Calculated properties

Formula  Space group  expt.  Method  Remark  Bulk modulus [GPa]
Li3AuSe2  R-3c  -  GGA-PBEsol  -  35
calcium disulphide  I4/mcm, No. 140  -  DFT-LDA  -  69
MgYInSiO6  R3  -  SevenNet-l3i5+D3(BJ) (machine-learned potential)  -  146
Al3Ge  Pm-3m, No. 221  -  vdW-DF2  -  43
LiScAgAl  F-43m, No. 216  -  HSE  -  79
Ga2AlN2As  Imm2, No. 44  -  SevenNet-0 (machine-learned potential)  -  84
Sc2Hf2O5Se2  I4/mmm  -  GGA-PBEsol  -  135
Mo2RhCo  Pmmm, No. 47  -  PET-OMat-S (machine-learned potential)  -  250
tungsten diboride  R-3m, No. 166  WB2 (P63/mmc): bulk modulus = 349 GPa (powder, ultrasonic)  r²SCAN  -  322
Hf3TiCN3  I4mm  -  PET-OMat-S (machine-learned potential)  -  247
Ba2AlSbO6  Fm-3m, No. 225  -  PET-OMAD-S (machine-learned potential)  -  155
BaSrSc4In2Ga2  Amm2  -  PET-OMat-S (machine-learned potential)  -  42
Mo3Ag  P2/m, No. 10  -  EAM (force field)  -  186
MgYPdAg  F-43m  -  SevenNet-l3i5 (machine-learned potential)  -  77
RbLiCdS2  P3m1, No. 156  -  GGA-PBEsol  -  36
Sc6Ru2LiAg3  I4mm, No. 107  -  PET-OMat-S (machine-learned potential)  -  78
LiHf2Ti  P4/mmm, No. 123  -  GGA-PBEsol  -  58
ordered Mg0.375Cd0.375Zn0.25O  P4mm, No. 99  -  GGA-PBEsol  -  152
Ir2Si3  P63/mmc, No. 194  -  GGA-PBEsol  -  210
ordered Mn3Al0.5Ga0.5N  Fm-3m, No. 225  -  HSE  doubtful  13
Y2H2Se3S  Pm, No. 6  -  rVV10  -  28
ordered Zn0.25Hg0.75Se0.5Te0.5  Cmm2, No. 35  -  DFT-LDA  -  64
ordered Ta1.5Nb0.5WCu  Pmm2, No. 25  -  PET-OMat-S (machine-learned potential)  -  197
ordered Ti2Ge0.5Si0.5  I422, No. 97  -  PET-OMat-S (machine-learned potential)  -  134
Nb2FeZn3  R-3m, No. 166  -  MACE-MPA-0 (machine-learned potential)  -  141
YSc2AlInN5  Cm, No. 8  -  GGA-PBEsol  -  189
ordered MgGeAs0.5P1.5  C2, No. 5  -  GGA-PBEsol  -  65
PtZn3  P-6m2  -  MACE-MPA-0 (machine-learned potential)  -  92
YAgS2  C2, No. 5  -  PET-OMat-S+D3(BJ) (machine-learned potential)  -  72
ordered KC2N2I0.5Br0.5  C2/m, No. 12  -  PET-OMAD-S (machine-learned potential)  -  11
ordered InP0.125As0.875  R3m, No. 160  -  GGA-PBEsol  -  57
scandium oxysulphide  C2/c, No. 15  -  r²SCAN  -  143